First-principles data

DFT (PBEsol) predicts that Ca3CTe in Pm-3m has a computed band gap of 0.0 eV.
DFT (PBE) gives MgLa12Fe6 in Immm a volume of 28 Å³/atom.
revPBE gives ZrTi3Si2Ge2 in Pm (remark: doubtful: it includes the strain energy of another functional's geometry) a formation energy of -0.7 eV/atom.
PET-MAD-S 1.6 (machine-learned potential) predicts that rutile SnO2 in P42/mnm ((001)-plane biaxial strain: +3%) has an energy relative to the unstrained cell of 19.83 meV/atom and a mean in-plane stress, positive in tension of 8.284 GPa.
DFT (PBEsol) predicts that MnMoN2 in P-6m2 (same cell size and shape as WMoN2) has a magnetic moment of 0.9 μB/atom.
DFT-LDA predicts that Zr3Ti3In2C2 in Pmmm has a computed band gap of 0.0 eV.
r2SCAN+rVV10 predicts that PbZrO3 in P4mm has a computed smallest direct gap of 2.998 eV.
SevenNet-0 (machine-learned potential) predicts that BaCaSn2O6 in Amm2 has a shear modulus (Hill average) of 70.75 GPa, a Young's modulus (Hill average) of 179.8 GPa, a Poisson's ratio (Hill average) of 0.270, a longitudinal speed of sound in a polycrystal of 6.111 km/s, a transverse speed of sound in a polycrystal of 3.428 km/s and an elastic Debye temperature of 470.3 K.
When unstrained AlSb (F-43m) is measured, the band gap is 1.58 eV (indirect). GW (G₀W₀@PBEsol) predicts that wurtzite AlSb ((0001)-plane biaxial strain: -4.5%, cell clamped out of plane) has a computed band gap of 1.4 eV.
Measurements on unstrained RbZnF3 (Pm-3m) find a refractive index of 1.508 (powder, at 589 nm, grain immersion). DFT (PBEsol) gives cubic perovskite RbZnF3 in Pm-3m (under +2.25% shear between [110] and [001]) a lowest optical phonon at the zone centre (negative if imaginary) of 111.8 cm⁻¹, a mean electronic relative permittivity of 2.545 and a long-wavelength refractive index (mean over directions) of 1.595.
PET-OMAD-S+D3(BJ) (machine-learned potential) gives TeSe5 in P1 an energy relative to the C2 order with 33% unlike pairs of -8.267 meV/atom.
GW (G₀W₀@PBE) predicts that Mg4ZrN4 in P-43m has a computed smallest direct gap of 3.852 eV.
r2SCAN meta-GGA predicts that HfTi4C2N3 in R3m ((0001)-plane biaxial strain: +1%) has a lattice constant a of 3.108 Å, a lattice constant c of 37.27 Å, a density of 6.967 g/cm³, a mean distance to the nearest neighbour of 2.165 Å, a shortest distance from Ti to its first shell of neighbours of 2.136 Å and a longest distance from Ti to its first shell of neighbours of 2.202 Å.
rigid-ion Morse (force field) predicts that NiAl2O4 in Fd-3m (under uniaxial strain of +0.75% in the [110] direction) has an energy relative to the unstrained cell of 0.371 meV/atom and a uniaxial stress, positive in tension of 1.684 GPa.
DFT (PBE) gives MgPtO2 in R-3m (under uniaxial strain of +3% in the [11-20] direction) a volume of 12 Å³/atom.
SevenNet-l3i5+D3(BJ) (machine-learned potential) gives SnZnO2 in P21/m a formation energy of -1.2 eV/atom.
DFT (PBEsol) predicts that AuSbSSe in R3m has a lattice constant a of 4.148 Å, a lattice constant c of 22.60 Å, a density of 6.357 g/cm³, a mean distance to the nearest neighbour of 2.408 Å, a shortest distance from Se to its first shell of neighbours of 2.379 Å and a longest distance from Se to its first shell of neighbours of 2.379 Å.
MACE-MPA-0+D3(BJ) (machine-learned potential) predicts that LiOH in P4/nmm (+0.75% uniaxial strain along [100]) has an energy relative to the unstrained cell of 0.073 meV/atom and a uniaxial stress, positive in tension of 0.362 GPa.
DFT (PBEsol) predicts that BaSi6N8 in Imm2 has a volume of 12 Å³/atom.
DFT-LDA gives MnAsTe3 in C2/m a density of states within about 0.2 eV of the Fermi level of 0.507 states/eV per atom and a largest spin moment on one atom of 3.096 μB.
DFT (PBE) predicts that Mg3GeO4 in Cmmm has a formation energy of -2.1 eV/atom.
When unstrained AlPO4 (P3221) is measured, the electronic permittivity is 2.32 (in the basal plane, optical value quoted from Weber's handbook). When unstrained AlPO4 (berlinite, hexagonal, P3121) is measured, the refractive index is 1.529 (at 589 nm). DFT (PBEsol) gives AlPO4 in I-4 ((001)-plane biaxial strain: -1%) a lowest optical phonon at the zone centre (negative if imaginary) of 122.6 cm⁻¹, a mean electronic relative permittivity of 2.189, a long-wavelength refractive index (mean over directions) of 1.479 and a birefringence (extraordinary less ordinary index) of 0.006.
PW91 predicts that Sc2AlN3 in Imm2 has an electron effective mass of 0.96 m_e.
r2SCAN meta-GGA gives TaWSi2 in R-3m a density of states within about 0.2 eV of the Fermi level of 0.691 states/eV per atom and a mean Fermi velocity of 4.894 10⁵ m/s.